Computed values

With DFT-r2SCAN, we obtain for thorium monotelluride (P6$_{3}$/mmc, No. 194) a volume per atom of 31.2 A^3/atom. When ThTe (Pm-3m) is measured, the volume is 28.02 Å³/atom (diffraction).